DFT results

## 6H-SiC in P6_3mc, started as P63mc (form 2)
DFT (r2SCAN) results
remark: doubtful: it includes the strain energy of another functional's geometry
ΔE relative to P63mc (form 1): -0.14 meV/atom

## PtPb2 in I4/mcm
DFT (PBEsol) results
atomic volume: 23.2 Å³/atom

## CsKAgInCl6 in P4/nmm
WC results
remark: doubtful
hole conductivity effective mass (directional harmonic mean): 0.651 m_0

## Ti6GaAlC2 in P4/mmm
PET-OMat-S (machine-learned potential) results
ΔEf: -0.64 eV/atom

## NbReSi4 in C2/m, +0.8% biaxial strain in the (001) plane
DFT (PBE) results
maximum distance from Nb to its first-shell neighbors: 2.670 Å
εzz (z normal to the (001) plane): -0.432 %

## Li2ClBr in Amm2
HSE06@PBE results
calculated lowest direct bandgap: 5.844 eV

## HfTe2, 2D slab, +1% biaxial strain in its plane
DFT (PBE) results
mean NN distance: 2.908 Å
geometric thickness (center to center of the outermost atoms): 3.499 Å
distance from hafnium to the closest atom in its first coordination shell: 2.908 Å
maximum distance from Hf to its first-shell neighbors: 2.908 Å

## rhombohedral BaTiO3, +1.5% biaxial strain in the (0001) plane
GW (G0W0@PBE) results
calculated energy gap: 4.04 eV
measured: unstrained BaTiO3 (P4mm): band gap 3.2 eV